[mBEEF] Zn3HfCd2 (P4/mmm): volume = 17.8 Å³ per atom
[r²SCAN-L] ThSi2-type yttrium disilicide (I41/amd): volume = 19.1 Å³ per atom; vs measured: YSi2 (P6/mmm): volume 17.53 Å³/atom (diffraction)
[PBEsol] HgCdS2 (Pmc21): volume = 25.0 Å³ per atom
[PBE0] GaInLa2O6 (R-3): volume = 12.9 Å³ per atom
[PBEsol] HgZnBe2Se4 (I-4): volume = 20.6 Å³ per atom
[r2SCAN] Zn2NiCo (P4/mmm): volume = 11.4 Å³ per atom
[HISS] Sn2Cd2S3Se (Cm): volume = 25.3 Å³ per atom
[PET-OMat-S (machine-learned potential)] MoGaO4 (Cmmm) (remark: doubtful: it relaxed to a cell whose proportions differ from the given one's by over 8%): volume = 11.0 Å³ per atom